DFT results

Crystal  Space group  Case  Theory  Remark  Result  experiment
InAlO3  P63/mmc  -  RPBE  -  calculated band gap 2.5 eV  -
rhombohedral FeF3  R-3c  -  LDA  not the ground state  largest spin moment on one atom 4.332 μB  ordered moment = 4.45 μB (rhombohedral, for Fe, neutron diffraction)
BAlP2  P-4m2  +1.5% shear strain between [110] and [001]  PBEsol  -  mean distance to the nearest neighbour 2.107 Å; shortest distance from Al to its first shell of neighbours 2.310 Å; longest distance from Al to its first shell of neighbours 2.320 Å  -
WS2  -  free-standing 2D crystal  LDA  -  hole mass (harmonic mean over directions) 0.413 m_e; mean in-plane Young's modulus of the sheet 152.2 N/m  -
cubic Na3SbSe4  I-43m, No. 217  -  HSE06@PBE  -  calculated band gap 1.9 eV  -
PbGe4Se3Te2  R3m  -  PET-OMAD-S (machine-learned potential)  -  elastic constant C44 9.11 GPa; Poisson's ratio (Hill average) 0.365; longitudinal speed of sound in a polycrystal 2.862 km/s; transverse speed of sound in a polycrystal 1.318 km/s; elastic Debye temperature 151.7 K  -
Li3Au  Fm-3m  -  PBEsol  doubtful  volume 15 Å³ per atom  volume = 15.64 Å³/atom (diffraction)
Mo4Se5S3  Cm, No. 8  -1% uniaxial strain along [010]  LAK  doubtful  mean electron effective mass 0.64 electron masses  -
SnWO5  Pmc21, No. 26  -1% uniaxial strain along [001]  r²SCAN  -  hole mass (harmonic mean over directions) 4.584 m_e; energy relative to the unstrained cell 0.205 meV/atom; uniaxial stress, positive in tension -0.375 GPa  -
MgZnO2  P4/mmm, No. 123  -1.5% biaxial strain in the (001) plane  vdW-DF-cx  -  volume 10 Å³ per atom  -
K2Au4CdS4  Ibam, No. 72  -  PBE+D3  -  calculated band gap 2.0 eV  K2Au4CdS4 (orthorhombic): band gap = 2.79 eV
Al4N2PAs  Pm, No. 6  -  PBEsol  -  mean distance from the Al site to its first shell of neighbours 2.063 Å  -
RuCo2PdSi8  P4/mmm, No. 123  -  PBE  -  volume 14 Å³ per atom  -
TaWS2Se2  P-6m2, No. 187  +1.6% uniaxial strain along [11-20]  PBEsol  -  density of states within about 0.2 eV of the Fermi level 0.440 states/eV per atom  -
Hg2HfSe4  I-4, No. 82  -  PBEsol  doubtful  mean electron effective mass 0.49 electron masses  -
NaCl-type ZrAs  -  -  PBE  -  volume 20 Å³ per atom  ZrAs (P63/mmc): volume = 20.16 Å³/atom (diffraction)
KInTe2  I4/mcm, No. 140  -  PBEsol  -  hole mass (harmonic mean over directions) 0.573 m_e  -
hexagonal WSi2  P6222  -  LDA  doubtful: it includes the strain energy of another functional's geometry  energy relative to the MoSi2 type structure 66.96 meV/atom  -
ScGa2Y3N6  Cm, No. 8  on the lattice of ScGa2In3N6  PBEsol  -  calculated band gap 2.1 eV  -
zinc-blende CdSe  F-43m  -  r²SCAN  -  Poisson's ratio (Hill average) 0.367; longitudinal speed of sound in a polycrystal 3.629 km/s; transverse speed of sound in a polycrystal 1.666 km/s; elastic Debye temperature 182.4 K  CdSe (P63mc): Poisson's ratio = 0.37, longitudinal speed of sound = 3.63 km/s, transverse speed of sound = 1.622 km/s (polycrystal, 295 K, ultrasonic pulse-echo), Debye temperature = 180 K
ZnS  P63mc  +1.6% biaxial strain in the (0001) plane, other dimensions held  PBEsol  -  hole mass (harmonic mean over directions) 0.358 m_e; energy relative to the unstrained cell 4.836 meV/atom; mean in-plane stress, positive in tension 2.847 GPa  unstrained ZnS (phase not stated): hole mass = 0.59 m_e
AgInS2  Aem2, No. 39  -  revTPSS  doubtful: it includes the strain energy of another functional's geometry  formation energy -0.3 eV per atom  -
NaTaN2  R-3m, No. 166  -  r²SCAN  -  mean electron effective mass 0.38 electron masses  -
Cr4SeTe3  P4mm  -  vdW-DF-cx  not the ground state  net magnetic moment 0.2 μB per atom  -